{"formula": "monoclinic ClKO3", "sg": "#11", "xc": "r²SCAN+D3(BJ)-ATM", "calculated widest gap in the density of states around E_F [eV]": 5.921, "calculated HOMO-LUMO gap [eV]": 5.921, "expt.": "band gap 8.0 eV (reflection and photoemission yield spectra)"}
{"formula": "Mg2SSe", "sg": "C2/m", "case": "under -2.4% of biaxial strain in the (11-20) plane ({110} on the underlying cubic axes)", "xc": "HSEsol", "calculated widest gap in the density of states around E_F [eV]": 2.714, "calculated HOMO-LUMO gap [eV]": 2.714}
{"formula": "MoSe4W", "sg": "#187", "case": "under +0.75% of biaxial strain in the (0001) plane", "xc": "HSE06@PBE", "calculated widest gap in the density of states around E_F [eV]": 1.230, "calculated HOMO-LUMO gap [eV]": 1.230, "expt.": "Mo0.5W0.5Se2 (monolayer, P63/mmc): optical gap 1.63 eV (monolayer, 12 K, photoluminescence)"}
{"formula": "AgAuF4", "sg": "I4/mcm", "case": "Na substituting for Ag, 1 in 4", "xc": "HSE06@PBE", "remark": "doubtful", "calculated widest gap in the density of states around E_F [eV]": 2.881}
{"formula": "Se", "sg": "#152", "xc": "SCAN", "calculated widest gap in the density of states around E_F [eV]": 0.536, "calculated HOMO-LUMO gap [eV]": 0.536, "expt.": "band gap 1.75 eV (300 K)"}
{"formula": "GaLuO3", "sg": "#8", "xc": "r2SCAN", "calculated widest gap in the density of states around E_F [eV]": 2.583, "calculated HOMO-LUMO gap [eV]": 2.583}
{"formula": "Al3GaO6", "sg": "#8", "case": "neutral Ga-on-Al antisite defect (site 3 of 3), 30-atom cell", "xc": "HSEsol", "calculated widest gap in the density of states around E_F [eV]": 5.487, "calculated HOMO-LUMO gap [eV]": 5.487, "expt.": "Al3GaO6 (alloy, R-3c): band gap 7.88 eV (film, XPS energy-loss onset)"}
{"formula": "O6Si2Sn", "sg": "#5", "case": "neutral Si-on-Sn antisite defect, 36-atom cell", "xc": "PBEsol+D3(BJ)", "calculated widest gap in the density of states around E_F [eV]": 3.272, "calculated HOMO-LUMO gap [eV]": 3.272}
{"formula": "YZnGaO4", "sg": "R3m", "case": "Ag substituting for Zn, 1 in 4", "xc": "PBEsol", "calculated widest gap in the density of states around E_F [eV]": 1.035, "calculated HOMO-LUMO gap [eV]": 0.130}
{"formula": "HfO6SnSr2", "sg": "#87", "case": "substitutional Sb impurity at the Sn site, 1 in 4", "xc": "PBEsol", "calculated widest gap in the density of states around E_F [eV]": 2.250, "calculated HOMO-LUMO gap [eV]": 0.000}
{"formula": "sillimanite (Al2SiO5)", "sg": "Pnma", "case": "neutral He interstitial, 32-atom cell", "xc": "PBEsol", "calculated widest gap in the density of states around E_F [eV]": 5.112, "calculated HOMO-LUMO gap [eV]": 5.112, "expt.": "undoped Al2SiO5 (Pnma): band gap 9.1 eV (single crystal, XPS valence edge plus core-level electron energy loss onset)"}
{"formula": "Mo4SSe7", "sg": "Pm", "xc": "PBE+D2", "calculated widest gap in the density of states around E_F [eV]": 0.820, "calculated HOMO-LUMO gap [eV]": 0.820}
{"formula": "Cd3Mg3S4Se2", "sg": "#8", "xc": "PBEsol", "calculated widest gap in the density of states around E_F [eV]": 0.511, "calculated HOMO-LUMO gap [eV]": 0.511}
{"formula": "Al2GaN3", "sg": "#164", "case": "neutral Al-on-N antisite defect (next to 6 Al), 24-atom cell", "xc": "PBEsol", "remark": "doubtful: the moment doesn't fit the electron count, so bands are partly filled on this k-mesh", "calculated widest gap in the density of states around E_F [eV]": 0.558, "calculated HOMO-LUMO gap [eV]": 0.000, "expt.": "Al2GaN3 (alloy, P63mc): band gap 4.87 eV (film, optical transmittance and reflectance)"}
{"formula": "BC7Cs", "sg": "#38", "xc": "WC", "calculated widest gap in the density of states around E_F [eV]": 0.408, "calculated HOMO-LUMO gap [eV]": 0.408}
{"formula": "Y2ScInN4", "sg": "I4/mmm", "xc": "LDA", "calculated widest gap in the density of states around E_F [eV]": 0.388, "calculated HOMO-LUMO gap [eV]": 0.388}